{"formula": "Ti6AgAu", "sg": "Pm-3", "xc": "WC", "density of states within about 0.4 eV of the Fermi level [states/eV per atom]": 1.163}
{"formula": "AlAuNb", "sg": "Cmcm, orthorhombic", "xc": "r²SCAN+D3(BJ)-ATM", "density of states within about 0.4 eV of the Fermi level [states/eV per atom]": 0.636}
{"formula": "Ti2VAlC2", "sg": "P3m1", "case": "on the lattice of Ti2NbAlC2", "xc": "LDA", "density of states within about 0.4 eV of the Fermi level [states/eV per atom]": 0.403}
{"formula": "IrRuSc2", "sg": "Cmmm, orthorhombic", "xc": "r²SCAN+rVV10", "density of states within about 0.4 eV of the Fermi level [states/eV per atom]": 0.463}
{"formula": "Mn3Sc2Sn", "sg": "C2/m, monoclinic", "xc": "HISS", "density of states within about 0.4 eV of the Fermi level [states/eV per atom]": 0.436, "spin polarisation near the Fermi level [%]": -39.05, "largest spin moment on one atom [μB]": 4.312}
{"formula": "CuSn2", "sg": "I4/mcm, tetragonal", "xc": "HSE06", "density of states within about 0.4 eV of the Fermi level [states/eV per atom]": 0.346, "highest zone-centre vibration of the computed cell [cm⁻¹]": 137.2}
{"formula": "GeMoO2", "sg": "C2/m, monoclinic", "case": "on the lattice of MoSnO2", "xc": "r²SCAN+rVV10", "density of states within about 0.4 eV of the Fermi level [states/eV per atom]": 0.466, "highest zone-centre vibration of the computed cell [cm⁻¹]": 450.9, "largest spin moment on one atom [μB]": 1.661}
{"formula": "PVO4", "sg": "I41/amd", "experiment": "PVO4 (Cmcm): ordered moment 0.8 μB (for V, at 2 K, by neutron diffraction, on a powder)", "xc": "mTASK", "density of states within about 0.4 eV of the Fermi level [states/eV per atom]": 0.210, "spin polarisation near the Fermi level [%]": 100, "largest spin moment on one atom [μB]": 2.130}
{"formula": "Bi4GaIn5P2", "sg": "C2, monoclinic", "case": "on the lattice of In5GaAs2Bi4", "xc": "PBEsol", "density of states within about 0.4 eV of the Fermi level [states/eV per atom]": 0.130}
{"formula": "CoIrRu2Sc2", "sg": "C2/m, monoclinic", "xc": "r2SCAN", "density of states within about 0.4 eV of the Fermi level [states/eV per atom]": 0.807, "spin polarisation near the Fermi level [%]": -6.57, "highest zone-centre vibration of the computed cell [cm⁻¹]": 310.9, "largest spin moment on one atom [μB]": 1.518}
{"formula": "ordered W0.5Mo0.5Ge2", "sg": "P4/mmm, tetragonal", "xc": "r²SCAN+rVV10", "density of states within about 0.4 eV of the Fermi level [states/eV per atom]": 0.209}
{"formula": "TiCrN", "sg": "P4/nmm", "xc": "HSE06", "density of states within about 0.4 eV of the Fermi level [states/eV per atom]": 0.355}